Computed values

formula & observed & functional & remark & result \\
\hline
iseite (Mn$_{2}$Mo$_{3}$O$_{8}$) & ordered moment = 4.2 μB (for Mn, with the two Mn sites' moments constrained to be equal, at 2 K, by neutron diffraction, on a powder) & PBE+D3 & D3 may have made this false & spin moment per Mn atom 3.87 μ_B; spin moment per Mo atom 0.01 μ_B \\
orthopyroxene MnGeO$_{3}$ & ordered moment = 4.04 μB (orthopyroxene (enstatite type), for Mn, 4.2 K, second Mn sublattice, neutron diffraction) & PBEsol & - & spin moment per Mn atom 3.98 μ_B \\